Calculated properties

[rev-vdW-DF2] Ru(10-15) with adsorbed CCHCHCHCHC: shortest bond from adsorbate C to surface Ru = 2.04 Å, longest C-C bond length within the adsorbate = 1.45 Å
[harmonic transition-state theory on rev-vdW-DF2] AlClI* ⟶ AlI* + Cl* at the Al-terminated (110) facet of γ-phase TiAl (remark: this method missed its lab check on barriers): log10 of the forward rate constant in s⁻¹ (200 °C) = 8.9, log10 of the forward rate constant in s⁻¹ (300 °C) = 9.6, log10 of the forward rate constant in s⁻¹ (400 °C) = 10.0, log10 of the backward rate constant in s⁻¹ (300 °C, per site at unit coverages) = 11.7
[DFT-r2SCAN] amorphous InGaZnO4 cooled from the melt at 270 K/ps, Ga atom (bonded to 5 O; 2.28 Å from the defect) at interstitial H (charge -1; as a hydroxyl; nearest metals Zn at 2.1 Å, Ga at 2.3 Å, Ga at 2.5 Å, In at 2.9 Å and In at 3.2 Å) (remark: not checked against measurements; a learned potential made the glass; metals trap two of the electrons, and in HSE06 such forms are almost never as stable as charge +1; includes a lasting rearrangement of the glass; without the cell's charged background, about 0.2 eV higher per unit of positive charge; with the core hole its sign may differ): initial-state Ga 1s binding-energy shift (relative to its element's mean in the defect-free film) = -0.05 eV, initial-state Ga 1s binding-energy shift (relative to the same atom without the defect) = -0.36 eV
[r2SCAN+rVV10] uncovered (111) face of rhodium, Cl atom (bonded to 3 Rh of the surface) of the adsorbed product of the step MoCl5 → MoCl4* + Cl*, coverage = 1.01/nm2 (remark: the product may have lower forms): shortest bond length Cl-Rh (to the surface) = 2.43 Å, longest bond length Cl-Rh (to the surface) = 2.44 Å, height above the adsorbate-free surface's top heavy atom = 1.9 Å
[transition-state theory on r2SCAN+rVV10 with PBEsol's prefactor] single Cu adatom at an Co-substituted A-type step of Cu(111), with every second edge atom replaced by Co (remark: this method missed its lab check on barriers; the added element's arrangement is assumed; only a scale, as the barrier is under 3 kT): rate per path of hopping on the terrace (25 °C) = 1.3e+11 s⁻¹, rate per path of hopping on the terrace (100 °C) = 2.2e+11 s⁻¹, rate per path of hopping on the terrace (250 °C) = 4.1e+11 s⁻¹, rate per path of hopping on the terrace (400 °C) = 5.9e+11 s⁻¹
[r2SCAN+rVV10 on rescaled rev-vdW-DF2 geometries] interstitial fluorine just below the silicon-terminated (112) surface of tetragonal MoSi2, 4 F* per cell, areal density 4.8 nm⁻², weakest-binding one moved to its minimum-energy site in the first 2.15 Å under the surface, other F* staying adsorbed (remark: the same calculation in rev-vdW-DF2 missed its lab check on pure metals; a host atom moved far off its site): energy relative to F on the surface = 3.69 eV
[HSE06 (relaxed in HSE06)] peroxy linkage formed by self-trapped holes (charge state +2) in an amorphous oxide of In and Zn in the atomic ratio 5:1, on atoms within a few Å of an O site at the top of the valence band, originally bonded to Zn at 1.94 Å, In at 2.08 Å, In at 2.11 Å, Zn at 2.18 Å (remark: a learned potential made the glass; not checked against measurements, and a related check on crystals missed; one site in one model): effective correlation energy U = -1.54 eV
[HSE06-D3//r2SCAN+rVV10] CH3F adsorbate on a bare α-Al2O3(0001) slab, not dissociated, surface concentration 0.73E14 cm-2 (remark: not checked against measurements): adsorption energy (negative if bound) = -1.00 eV
[r2SCAN+rVV10] HfCl4 on C(100)-(2×1):H with one H per dimer carbon, not dissociated, surface concentration 0.99E14 cm-2 (remark: not checked against measurements): adsorption energy (negative if bound) = -0.39 eV
[RPBE] cobalt (Co) (Fm-3m, no. 225), fluorine in an interstitial position, FM, alternative low-energy site, F with 6 Co neighbors, 1.78 Å from the closest perfect-lattice Co position (remark: rough, from a coarse k-mesh): relaxation volume = 14.2 Å³
[DFT (LDA)] AlN (wurtzite), Y content 8.33% of cation sites, (0001) film, biaxial strain ε = 0%, one quasi-random cation arrangement in an Al44Y4N48 cell (remark: the same calculation in HSE06 missed its lab check): computed band gap (counting any defect levels) = 3.72 eV
[transition-state theory on optB88-vdW//r2SCAN+rVV10] Cu2O(100) with 5.6 bridging OH/nm² (model of native copper oxide), tricarbonyl(1,3-cyclohexadiene)ruthenium adsorbed, slab cell with a surface area of 1.43 nm² (remark: not checked against measurements): Arrhenius activation energy of molecular desorption (250 °C) = 0.70 eV, log10 of the rate constant of molecular desorption in s⁻¹ (150 °C) = 9.4, log10 of the rate constant of molecular desorption in s⁻¹ (250 °C) = 11.0, log10 of the rate constant of molecular desorption in s⁻¹ (350 °C) = 12.0, log10 of the rate constant of molecular desorption in s⁻¹ (450 °C) = 12.8
[DFT-r2SCAN] P42/nmc-phase ZrO2 whose cation sites are 6.25% Er and whose O sites are 1.56% vacant, the vacancies compensating the dopant, coherent with the (111) plane of the polar phase at -2% biaxial strain, in its own most stable orientation, one SQS supercell (Zr30Er2O63) (remark: the same calculation in r2SCAN+rVV10 missed its lab check; the tetragonal cell is distorted, and is tetragonal only on average): mean static permittivity (at fixed strain) = 41.1, static permittivity normal to the film (at fixed strain, with its fourfold axis at about 55° to the film's normal) = 50.9, lowest principal static permittivity (at fixed strain) = 19.9, middle principal static permittivity (at fixed strain) = 37.8, highest principal static permittivity (at fixed strain) = 65.6
[a mean-field microkinetic model on rev-vdW-DF2 (worse than guessing on published processes)] thermal atomic layer deposition of Mo on Mo(110) using MoO2Br2, O2 and CH3OH, pulsed in that order, doses: 10 Pa for 2 s then 100 Pa for 10 s then 100 Pa for 10 s, with 5 s purges (remark: this model missed its lab check; saturation is unsure, as dense layers rebuild the surface; no growth of Mo, with solid MoO2 favoured; that may be false, as this functional puts deposition too far uphill): net Mo growth per cycle (100 °C) = 0.00 atoms/nm², net Mo growth per cycle (200 °C) = 0.00 atoms/nm², net Mo growth per cycle (300 °C) = 0.00 atoms/nm², net Mo growth per cycle (400 °C) = 0.00 atoms/nm²
[a collision-limit estimate on ωB97M(2)//PBE0-D3(BJ)] gas-phase reaction GaH3(NMe3) → GaH3 + NMe3 (remark: not checked against measurements): log10 of an upper bound on the high-pressure rate constant in s⁻¹ (200 °C) = 5.4, log10 of an upper bound on the high-pressure rate constant in s⁻¹ (300 °C) = 7.5, log10 of an upper bound on the high-pressure rate constant in s⁻¹ (400 °C) = 8.9
[HISS] H_i close to the Si(111)–SiO2 boundary, 0.1 Å into the amorphous SiO2 from interface 2, bonded to 2 Si at charge +1, bonded to 1 Si at charge -1, Fermi level at the VBM of Si, against H2 molecules (remark: one site in one model; not checked against measurements): formation energy (charge +1) = 0.35 eV, formation energy (charge 0) = 1.48 eV, formation energy (charge -1) = 2.66 eV
[r2SCAN+rVV10] β-Si3N4(0001) surface with 6.0 NH2 groups and 6.0 NH groups per nm², etch step (*N)2(*NH)Si(OCH3) + H2O(g) → (*N)2Si(OCH3)(OH)···*NH2 (H2O adding across the Si-N back bond (to *NH)), 1.50 nm² slab model: zero-point correction to the activation barrier (from the adsorbed state) = -0.08 eV, zero-point correction to the transition-state energy (relative to the separated reactants) = 0.00 eV, zero-point correction to the adsorption energy before reaction = 0.08 eV, zero-point correction to the reaction energy (from the separated reactants to the product) = 0.16 eV
[RPBE//r2SCAN+rVV10] fluorinated monoclinic HfO2(-111) surface at a F coverage of 18.3 nm⁻², reaction Hf* + 4 F* + Hacnac(g) → Hf vacancy + HfF3(acnac)(g) + HF(g) (acnac = 4-iminopent-2-en-2-olate) at a top Hf atom (originally bonded to already come out onto the surface, 6.3 Å from its site, and has 6 F), 1.31 nm² cell of a rebuilt version of the surface (remark: r2SCAN+rVV10 missed its lab check on which materials etch; the surface has many rebuilt forms, and lower ones may exist; the surface is metastable, as it has a lower form): overall reaction energy per atom removed = 1.15 eV
[ωB97X-D3(BJ)] gas-phase silylation Co(acac)2 + SiH4 → Co(SiH3)(acac) + Hacac, Hacac: acetylacetone (enol), acac: acetylacetonate: Co-Si distance (new bond in the first product) = 2.39 Å, Co-Si Mayer bond order (new bond in the first product) = 0.97, Hirshfeld charge on the Co in the first product = 0.36 e, H-O distance (new bond in the second product) = 1.01 Å, H-O Mayer bond order (new bond in the second product) = 0.86
[rev-vdW-DF2] reaction cyclo[CH(SiH)CHCHCHCH]* → (Cp)* + SiH* on Si-terminated ZrSi2(021) (axes c < a < b) (remark: this method missed its lab check): activation barrier from the adsorbed reactant = 0.32 eV
[DFT-HSE06] diamond cubic silicon (Fd-3m, no. 227), diffusion of the C_Si-Vac_Si complex, path: the lowest for long-range travel, charge 0 (remark: a change of spin could lower the barrier): migration barrier = 2.56 eV
[r2SCAN on PBEsol geometries] tantalum nitride (TaN) (Fm-3m, no. 225), randomly distributed Ta vacancies, 12.0 defects per 100 lattice sites, i.e. 24% of the Ta sublattice (remark: the perfect host distorts too): density of states at the Fermi level = 0.18 states/(eV atom)
[DFT-r2SCAN] CaCu2Ge2 (I4/mmm, no. 139): lattice constant a = 4.117 Å, lattice constant c = 10.164 Å [measured: a = 4.14, c = 10.23 Å]
[r2SCAN ΔSCF on r2SCAN+rVV10 geometries] bare anatase TiO2(101), surface Ti atom (bonded to 7 O; 1.4 Å below the adsorbate-free surface's top heavy atom) beside reacted F2 (split into 2 × F (on Ti)), coverage 0.86 per nm² (remark: its lab check passed, but had no case like this; its calibration, in a metal, may not carry over; other products may be lower; less sure for a transition metal in a compound): core-level Ti 2p3/2 binding energy (from the vacuum level of the adsorbate-free surface, calibrated to one measured line) = 463.53 eV
[DFT-PBEsol] RuAl (Pm-3m), Cl on Al's site (remark: not checked against measurements): formation energy relative to that of Cl's most stable site (extreme Ru-rich limit, where a native defect costs no energy) = 0.00 eV, formation energy relative to that of Cl's most stable site (extreme Al-rich limit, where a native defect costs no energy) = 1.44 eV, formation energy relative to that of Cl's most stable site (chemical potentials midway between their two extremes) = 0.30 eV
[ωB97M(2)//PBE0-D3(BJ)] gas-phase reaction InH2(OEt) → InH(OEt) + H (remark: not checked against measurements): bond dissociation enthalpy at 298 K = 292.7 kJ/mol
[DFT-r2SCAN] copper dialuminide (CuAl2) (I4/mcm, no. 140), V_Al–S complex, S coordinated by 4 Al and 2 Cu, vacancy formation energy included, S referenced to S2 gas and removed Al to elemental Al (remark: not checked against measurements): solution energy (without zero-point energy) = -0.15 eV, solution energy (with zero-point energy) = -0.13 eV
[scalar-relativistic PBE0] scandium–hafnium neutral-atom pair in isolation, lowest-energy state found, with respect to the isolated atoms (remark: not checked against measurements; lacks spin-orbit coupling, which matters here): interaction energy (1 Å apart) = 135.1 eV, interaction energy (1.1 Å apart) = 85.54 eV, interaction energy (1.2 Å apart) = 54.94 eV, interaction energy (1.3 Å apart) = 35.12 eV, interaction energy (1.4 Å apart) = 22.14 eV, interaction energy (1.5 Å apart) = 13.59 eV
[PBEsol on rescaled r2SCAN geometries] an extra Cl atom in amorphous Ru50Ta50, mean over cells, without zero-point energy (remark: not checked against measurements; an unconverged hop may be higher; for H in metallic glasses such barriers are mostly above the measured ones; a learned potential made the glass): activation energy of permeation (per atom, from Cl2 gas) = 2.67 eV
[r2SCAN on r2SCAN+rVV10 geometries] α-cristobalite SiO2(101) with 4.9 single silanols per nm², N atom (in C7H12NZr; bonded to 2 C and Zr) of the adsorbed product of the step O-Zr(C5H5)(NMe2)2* → O-ZrH(C5H5)(NMe2)* + MeN=CH2 (earlier: ZrCp(NMe2)3 binds at O-H and loses NMe2 as HNMe2), coverage 0.61 per nm² (remark: the product may have lower forms): Bader charge of N (ground state) = -1.27 e, Bader charge of N (with the core hole, counting its charge) = -1.19 e, adsorbate's gain of Bader electrons with the core hole (which overstates the charge transfer) = 0.13
[ωB97X-D3(BJ)] gaseous CrO2H(OiPr), name: hydrido(isopropoxo)dioxochromium: zero-point energy = 3.112 eV
[PBEsol on r2SCAN geometries] monoclinic HfO2(001) between TaC(001) electrodes, model's 2 Ta atoms bonded to five C in the electrode in a stack (remark: atoms' shifts narrowly missed their lab check; one small model of the interface): mean initial-state Ta 4f binding-energy shift (relative to the mean line inside the electrode) = -0.18 eV, lowest initial-state Ta 4f binding-energy shift (relative to the mean line inside the electrode) = -0.21 eV, highest initial-state Ta 4f binding-energy shift (relative to the mean line inside the electrode) = -0.16 eV